Simulation summary

DFT-PBEsol predicts that orthorhombic La2TiO5 has a mean atomic volume of 15.2 Å³/atom. In the lab, it shows a volume of 15.46 Å³/atom (293 K, diffraction).
WC gives CuPTe2 [R-3m] a formation enthalpy of 0.15 eV per atom.
DFT-r2SCAN predicts that MnPtO3 [R3c] has a net magnetic moment μ of 0.00 μB per atom.
PBE0@PBE gives ordered AlP0.75As0.25 [Amm2] a calculated E_g^dir of 2.746 eV.
DFT-r2SCAN predicts that ordered Cd0.75Zn0.25Se [P2_1] (+1.5% uniaxial strain along [001]) has an electron band mass of 0.10 m_0.
DFT-r2SCAN predicts that LaGeAlTiO6 [F-43m] has an electron band mass of 0.44 m_0.
DFT-PBEsol predicts that a 2D sheet of ordered W0.5Mo0.5S2 (remark: without LO-TO splitting) has a highest Γ-point phonon frequency of 460 cm⁻¹.
DFT-PBEsol gives YSc2N3 [P-3m1] (-2.4% biaxial strain in the (0001) plane, other dimensions held) a calculated energy band gap of 0.00 eV.
WC gives Na3AlCSe [Ima2] (+2% biaxial strain in the (001) plane) a calculated energy band gap of 0.48 eV.
DFT-r2SCAN predicts that LiRhAl2 [Fm-3m] (+2% biaxial strain in the (001) plane) has a lowest zone-centre optic mode frequency (negative when imaginary) of 199.1 cm⁻¹.
TPSS predicts that HfMoN2F2 [P-4m2] (on the lattice of HfZrN2F2) has a largest local magnetic moment (spin contribution) of 1.782 Bohr magnetons.
DFT-PBEsol gives Fe3Co2Ni [Cmmm] (-1.5% uniaxial strain along [100]) a mean atomic volume of 10.9 Å³/atom.
DFT-PBE gives RbF (rubidium fluoride) [Fm-3m] (on the lattice of CsF) an average nearest-neighbor distance ⟨d_NN⟩ of 3.058 Å and a ⟨d⟩ from the Rb site to its 6 NNs of 3.058 Å.
DFT-PBE predicts that Na3PS2Se2 [Fmm2] has an electron band mass of 0.65 m_0.
DFT-PBEsol gives PbSrZr2O6 [Fm-3m] a calculated energy band gap of 2.96 eV.
optB88-vdW gives Cu2SbBr [P3m1] (on the lattice of Cu2AsBr) a mean density of states in a window of roughly ±0.4 eV centred on E_F of 0.348 states/eV per atom.